{"compound": "ordered Hg0.4Zn0.6S", "space_group": "R3m", "system": "+1% [11-20] uniaxial strain", "method": "DFT (PBEsol)", "volume per atom [A^3/atom]": 21.6}
{"compound": "Hg3Zn3Se4Te2", "space_group": "Cm", "method": "optB88-vdW", "volume per atom [A^3/atom]": 29.3}
{"compound": "Fe1 Hf2 Rh1", "space_group": "P4/mmm", "method": "r2SCAN meta-GGA", "volume per atom [A^3/atom]": 16.4}
{"compound": "Cu2 Hf1 Se3", "space_group": "P21/m", "method": "PET-OMat-S (machine-learned potential)", "volume per atom [A^3/atom]": 21.6}
{"compound": "TlCdInI5Br", "space_group": "P1", "method": "optB88-vdW", "volume per atom [A^3/atom]": 40.3}
{"compound": "ordered In0.5Ga0.5N", "space_group": "P3m1", "system": "-1% [0001] uniaxial strain", "method": "r²SCANh", "volume per atom [A^3/atom]": 13.3}
{"compound": "Al1 Au1 In2 O6", "space_group": "P-1", "method": "DFT (PBEsol)", "volume per atom [A^3/atom]": 11.3}
{"compound": "Cd1 Cu2 Ge1 Te4", "space_group": "I-42m", "system": "-1.6% [001] uniaxial strain", "method": "DFT (PBEsol)", "volume per atom [A^3/atom]": 27.8}
{"compound": "O1 Zn1", "system": "-0.8% biaxial strain parallel to (10-10)", "experimental value": "unstrained O1 Zn1 (P63mc): volume = 11.80 Å³/atom (diffraction)", "method": "DFT-LDA", "volume per atom [A^3/atom]": 11.1}
{"compound": "ordered Zn0.5Cd0.5Se", "space_group": "P3m1", "system": "m/n superlattice, m = 1, n = 1", "method": "DFT (PBEsol)", "volume per atom [A^3/atom]": 25.2}
{"compound": "Al1 C4 Ta2 Ti1", "space_group": "P2/m", "method": "r²SCAN+D3(BJ)+SOC", "volume per atom [A^3/atom]": 10.4}
{"compound": "Nb10CoRh", "space_group": "C2/m", "method": "HSE06 hybrid DFT", "volume per atom [A^3/atom]": 16.7}
{"compound": "Mg2YSi2", "space_group": "I4/mmm", "method": "DFT (PBEsol)", "volume per atom [A^3/atom]": 19.7}
{"compound": "Pt2 Zr3", "space_group": "P-3m1", "method": "DFT (PBEsol)", "volume per atom [A^3/atom]": 20.9}
{"compound": "C1 N1 Nb1 Ta1", "space_group": "R3m", "method": "DFT (PBEsol)", "volume per atom [A^3/atom]": 10.8}
{"compound": "Hf2 In3 Ir3 Mg3 Zr1", "space_group": "Imm2", "method": "MACE-MPA-0+D3(BJ) (machine-learned potential)", "volume per atom [A^3/atom]": 17.5}
{"compound": "Ag1 Sr2", "space_group": "Pnnm", "system": "at 2 GPa", "method": "HSE06 hybrid DFT", "volume per atom [A^3/atom]": 40.7}
{"compound": "As1 Be1 Cs2 P1 Rb2", "space_group": "R3m", "system": "+1.5% biaxial strain parallel to (0001)", "method": "PET-OMat-S (machine-learned potential)", "volume per atom [A^3/atom]": 41.8}
{"compound": "CsCuTe", "space_group": "P21/m", "method": "DFT-LDA", "volume per atom [A^3/atom]": 38.5}
{"compound": "Ba1 Bi2 O2 Se3 Sr1", "space_group": "Cm", "method": "DFT (PBEsol)", "volume per atom [A^3/atom]": 25.0}
{"compound": "Cs2 K2 Li1 Na3 Te4", "space_group": "Fmm2", "method": "vdW-DF2", "volume per atom [A^3/atom]": 39.0}
{"compound": "Ag1 S1 Se1 Y1", "space_group": "R-3m", "method": "HSE06 hybrid DFT", "volume per atom [A^3/atom]": 23.3}
{"compound": "Au1 Hf2 V1", "space_group": "P4/mmm", "method": "r2SCAN meta-GGA", "volume per atom [A^3/atom]": 18.4}
{"compound": "Ba3 Na3 P2 Sb1", "space_group": "P-62m", "method": "mBEEF", "remark": "doubtful: the cell isn't fully relaxed", "volume per atom [A^3/atom]": 30.5}